{"formula": "InGa3Se2S2", "sg": "P3m1", "xc": "MACE-MPA-0+D3(BJ) (machine-learned potential)", "shear modulus (Hill average) [GPa]": 22.68, "Young's modulus (Hill average) [GPa]": 56.26, "elastic constant C11 [GPa]": 85.45, "elastic constant C12 [GPa]": 26.33, "elastic constant C13 [GPa]": 10.51, "elastic constant C33 [GPa]": 65.91}
{"formula": "rhombohedral ZnGeN2", "sg": "R3m, #160", "xc": "PET-MAD-S 1.6 (machine-learned potential)", "shear modulus (Hill average) [GPa]": 88.71, "Young's modulus (Hill average) [GPa]": 224.6, "elastic constant C11 [GPa]": 304.5, "elastic constant C12 [GPa]": 107.5, "elastic constant C13 [GPa]": 71.06, "elastic constant C33 [GPa]": 330.6}
{"formula": "diamond cubic Si", "experiment": "shear modulus 66.7 GPa (298 K, Voigt-Reuss-Hill average), Young's modulus 161 GPa (polycrystal), C44 80 GPa (cubic), transverse speed of sound 5.84 km/s, Debye temperature 645 K (diamond, 300 K)", "xc": "RPBE", "shear modulus (Hill average) [GPa]": 63.90, "Young's modulus (Hill average) [GPa]": 153.8, "elastic constant C44 [GPa]": 77.00, "transverse speed of sound in a polycrystal [km/s]": 5.355, "elastic Debye temperature [K]": 638.9}
{"formula": "monoclinic Fe8Co5Ni3", "sg": "P2/m, #10", "xc": "EAM (force field)", "remark": "doubtful: it relaxed to a cell whose proportions differ from the given one's by over 8%", "shear modulus (Hill average) [GPa]": 57.85, "Young's modulus (Hill average) [GPa]": 155.3, "Poisson's ratio (Hill average)": 0.343, "longitudinal speed of sound in a polycrystal [km/s]": 5.387, "transverse speed of sound in a polycrystal [km/s]": 2.635, "elastic Debye temperature [K]": 391.2}
{"formula": "cubic PdFe3", "sg": "Fm-3m, #225", "xc": "EAM (force field)", "shear modulus (Hill average) [GPa]": 66.50, "Young's modulus (Hill average) [GPa]": 177.9, "elastic constant C11 [GPa]": 230.6, "elastic constant C12 [GPa]": 158.6, "elastic constant C44 [GPa]": 100.2}
{"formula": "HT-LiCoO2", "experiment": "shear modulus 80 GPa (pulse-echo ultrasound), Young's modulus 198 GPa (pulse-echo ultrasound)", "xc": "revPBE", "shear modulus (Hill average) [GPa]": 84.09, "Young's modulus (Hill average) [GPa]": 210.4, "elastic constant C11 [GPa]": 330.3, "elastic constant C12 [GPa]": 94.00, "elastic constant C13 [GPa]": 61.77}
{"formula": "InGaO3", "sg": "R32", "xc": "MACE-MPA-0 (machine-learned potential)", "shear modulus (Hill average) [GPa]": 71.91, "Young's modulus (Hill average) [GPa]": 189.5, "elastic constant C11 [GPa]": 293.1, "elastic constant C12 [GPa]": 147.8, "elastic constant C13 [GPa]": 109.1, "elastic constant C33 [GPa]": 254.1}
{"formula": "La3Y3TaNbSe14", "sg": "P1", "xc": "MACE-MPA-0 (machine-learned potential)", "shear modulus (Hill average) [GPa]": 17.19, "Young's modulus (Hill average) [GPa]": 44.83, "Poisson's ratio (Hill average)": 0.304, "longitudinal speed of sound in a polycrystal [km/s]": 3.252, "transverse speed of sound in a polycrystal [km/s]": 1.726, "elastic Debye temperature [K]": 191.4}
{"formula": "cubic WO3", "xc": "DFT (r2SCAN)", "shear modulus (Hill average) [GPa]": 136.1, "Young's modulus (Hill average) [GPa]": 346.6, "Poisson's ratio (Hill average)": 0.274, "longitudinal speed of sound in a polycrystal [km/s]": 7.913, "transverse speed of sound in a polycrystal [km/s]": 4.417}
{"formula": "monoclinic Li3Co2AuO6", "sg": "C2/m, #12", "xc": "SevenNet-0 (machine-learned potential)", "remark": "doubtful: it relaxed to a cell whose proportions differ from the given one's by over 8%", "shear modulus (Hill average) [GPa]": 35.23, "Young's modulus (Hill average) [GPa]": 92.02}
{"formula": "zinc-blende BP", "sg": "F-43m, #216", "experiment": "shear modulus 136 GPa, Young's modulus 324 GPa, C11 315 GPa (293 K), C12 100 GPa (zincblende, 298 K, Brillouin scattering), C44 160 GPa (zincblende, 298 K, Brillouin scattering), Poisson's ratio 0.19", "xc": "PET-MAD-S 1.6 (machine-learned potential)", "shear modulus (Hill average) [GPa]": 155.8, "Young's modulus (Hill average) [GPa]": 357.3, "elastic constant C11 [GPa]": 332.1, "elastic constant C12 [GPa]": 86.95, "elastic constant C44 [GPa]": 182.9, "Poisson's ratio (Hill average)": 0.147}
{"formula": "trigonal CuGaO2", "sg": "P3m1, #156", "xc": "MACE-MPA-0 (machine-learned potential)", "shear modulus (Hill average) [GPa]": 15.87, "Young's modulus (Hill average) [GPa]": 41.96, "elastic constant C11 [GPa]": 100.8, "elastic constant C12 [GPa]": 56.01, "elastic constant C13 [GPa]": 15.17, "elastic constant C33 [GPa]": 39.28}
{"formula": "wurtzite GaN", "sg": "P63mc, #186", "experiment": "shear modulus 123 GPa (isotropic average of measured elastic constants), Young's modulus 323 GPa (single crystal, 298 K), C11 390 GPa (wurtzite), C12 145 GPa (298 K), C13 92 GPa (wurtzite, single crystal, 303 K, resonant ultrasound spectroscopy with laser-Doppler interferometry)", "xc": "DFT (PBE)", "shear modulus (Hill average) [GPa]": 104.4, "Young's modulus (Hill average) [GPa]": 260.1, "elastic constant C11 [GPa]": 323.3, "elastic constant C12 [GPa]": 111.5, "elastic constant C13 [GPa]": 77.79}
{"formula": "CsCl-type AlRu", "experiment": "shear modulus 106 GPa (polycrystal, experimental column of Table 8), Young's modulus 271 GPa (polycrystal, experimental column of Table 8)", "xc": "MACE-MPA-0 (machine-learned potential)", "shear modulus (Hill average) [GPa]": 120.6, "Young's modulus (Hill average) [GPa]": 298.6, "elastic constant C11 [GPa]": 354.8, "elastic constant C12 [GPa]": 107.8, "elastic constant C44 [GPa]": 118.7}
{"formula": "monoclinic InSc2BN4", "sg": "Cm, #8", "xc": "SevenNet-0 (machine-learned potential)", "shear modulus (Hill average) [GPa]": 26.64, "Young's modulus (Hill average) [GPa]": 71.14}
{"formula": "trigonal MgCdZn2S4", "sg": "P3m1, #156", "xc": "MACE-MPA-0 (machine-learned potential)", "shear modulus (Hill average) [GPa]": 23.13, "Young's modulus (Hill average) [GPa]": 61.44, "elastic constant C11 [GPa]": 91.14, "elastic constant C12 [GPa]": 45.72, "elastic constant C13 [GPa]": 38.29, "elastic constant C33 [GPa]": 111.1}
{"formula": "InP", "sg": "P63mc", "case": "on the lattice of InAs", "experiment": "unstrained InP (F-43m): shear modulus 34 GPa; unstrained InP (zincblende, F-43m): Young's modulus 93.8 GPa (isotropic polycrystal average)", "xc": "DFT (PBEsol)", "shear modulus (Hill average) [GPa]": 29.68, "Young's modulus (Hill average) [GPa]": 70.62, "elastic constant C11 [GPa]": 80.77, "elastic constant C12 [GPa]": 20.96, "elastic constant C13 [GPa]": 11.73, "elastic constant C33 [GPa]": 91.03}
{"formula": "InGa2B3N6", "sg": "P3m1", "xc": "PET-MAD-S 1.6 (machine-learned potential)", "shear modulus (Hill average) [GPa]": 64.22, "Young's modulus (Hill average) [GPa]": 176.1, "elastic constant C11 [GPa]": 274.5, "elastic constant C12 [GPa]": 226.2, "elastic constant C13 [GPa]": 107.2, "elastic constant C33 [GPa]": 665.7}
{"formula": "monoclinic K3TaNb2O9", "sg": "Cm, #8", "xc": "MACE-MPA-0 (machine-learned potential)", "shear modulus (Hill average) [GPa]": 37.24, "Young's modulus (Hill average) [GPa]": 99.67, "Poisson's ratio (Hill average)": 0.338, "longitudinal speed of sound in a polycrystal [km/s]": 5.442, "transverse speed of sound in a polycrystal [km/s]": 2.690, "elastic Debye temperature [K]": 377.5}
{"formula": "hexagonal H2CdO2", "xc": "r²SCAN+D4", "shear modulus (Hill average) [GPa]": 26.59, "Young's modulus (Hill average) [GPa]": 68.77, "elastic constant C11 [GPa]": 122.8, "elastic constant C12 [GPa]": 59.65, "elastic constant C13 [GPa]": 28.16}
{"formula": "cubic Cs3As", "sg": "Fm-3m, #225", "case": "at 2 gigapascals", "xc": "DFT (LDA)", "shear modulus (Hill average) [GPa]": 8.76, "Young's modulus (Hill average) [GPa]": 23.79, "elastic constant C11 [GPa]": 29.71, "elastic constant C12 [GPa]": 26.88, "elastic constant C44 [GPa]": 22.89}
{"formula": "CrVO2S2", "sg": "Cmmm", "xc": "MACE-MPA-0 (machine-learned potential)", "shear modulus (Hill average) [GPa]": 51.98, "Young's modulus (Hill average) [GPa]": 135.4}
{"formula": "hcp Fe", "sg": "P63/mmc, #194", "experiment": "Fe (α bcc, Im-3m): shear modulus 82 GPa; Fe (α, Im-3m): Young's modulus 210 GPa (293 K)", "xc": "EAM (force field)", "shear modulus (Hill average) [GPa]": 27.82, "Young's modulus (Hill average) [GPa]": 76.51, "elastic constant C11 [GPa]": 142.8, "elastic constant C12 [GPa]": 115.4, "elastic constant C13 [GPa]": 48.48, "elastic constant C33 [GPa]": 208.5}
{"formula": "trigonal InGaAlP3", "sg": "P3m1, #156", "xc": "PET-OMat-S (machine-learned potential)", "shear modulus (Hill average) [GPa]": 40.09, "Young's modulus (Hill average) [GPa]": 101.2, "elastic constant C11 [GPa]": 130.2, "elastic constant C12 [GPa]": 43.34, "elastic constant C13 [GPa]": 37.07, "elastic constant C33 [GPa]": 144.9}
{"formula": "orthorhombic In2Al2PAs3", "sg": "Pmm2, #25", "case": "in the In2Al2PSb3 lattice", "xc": "MACE-MPA-0+D3(BJ) (machine-learned potential)", "shear modulus (Hill average) [GPa]": 26.20, "Young's modulus (Hill average) [GPa]": 61.37, "Poisson's ratio (Hill average)": 0.171, "longitudinal speed of sound in a polycrystal [km/s]": 4.137, "transverse speed of sound in a polycrystal [km/s]": 2.606, "elastic Debye temperature [K]": 277.9}
{"formula": "monoclinic TaHf2VC2", "sg": "Cm, #8", "xc": "PET-OMAD-S (machine-learned potential)", "shear modulus (Hill average) [GPa]": 82.19, "Young's modulus (Hill average) [GPa]": 212.4, "Poisson's ratio (Hill average)": 0.292, "longitudinal speed of sound in a polycrystal [km/s]": 4.805, "transverse speed of sound in a polycrystal [km/s]": 2.603, "elastic Debye temperature [K]": 359.0}
{"formula": "VB", "sg": "Fm-3m", "xc": "SevenNet-0 (machine-learned potential)", "shear modulus (Hill average) [GPa]": 107.2, "Young's modulus (Hill average) [GPa]": 281.0, "elastic constant C11 [GPa]": 659.1, "elastic constant C12 [GPa]": 41.33, "elastic constant C44 [GPa]": 42.72, "Poisson's ratio (Hill average)": 0.311}
{"formula": "monoclinic TiPt3Si4", "sg": "Pm, #6", "xc": "PET-OMAD-S (machine-learned potential)", "shear modulus (Hill average) [GPa]": 58.19, "Young's modulus (Hill average) [GPa]": 156.8, "Poisson's ratio (Hill average)": 0.347, "longitudinal speed of sound in a polycrystal [km/s]": 4.910, "transverse speed of sound in a polycrystal [km/s]": 2.373, "elastic Debye temperature [K]": 322.2}
{"formula": "rhombohedral Li7NbO6", "sg": "R3, #146", "xc": "DFT (PBEsol)", "shear modulus (Hill average) [GPa]": 58.66, "Young's modulus (Hill average) [GPa]": 146.7, "elastic constant C11 [GPa]": 162.0, "elastic constant C12 [GPa]": 61.89, "elastic constant C13 [GPa]": 63.81}
{"formula": "PtNi3Si8", "sg": "P4/mmm", "xc": "SevenNet-l3i5 (machine-learned potential)", "shear modulus (Hill average) [GPa]": 22.20, "Young's modulus (Hill average) [GPa]": 63.72, "elastic constant C11 [GPa]": 201.8, "elastic constant C12 [GPa]": 127.5, "elastic constant C13 [GPa]": 155.0, "elastic constant C33 [GPa]": 201.2}
{"formula": "rhombohedral Zn2SnGeO6", "sg": "R3, #146", "xc": "MACE-MPA-0 (machine-learned potential)", "shear modulus (Hill average) [GPa]": 82.38, "Young's modulus (Hill average) [GPa]": 215.1, "elastic constant C11 [GPa]": 323.1, "elastic constant C12 [GPa]": 144.9, "elastic constant C13 [GPa]": 116.0, "elastic constant C33 [GPa]": 269.8}
{"formula": "Y3InN4", "sg": "R-3m", "xc": "DFT (LDA)", "shear modulus (Hill average) [GPa]": 108.2, "Young's modulus (Hill average) [GPa]": 271.2, "elastic constant C11 [GPa]": 347.4, "elastic constant C12 [GPa]": 109.6, "elastic constant C13 [GPa]": 100.9}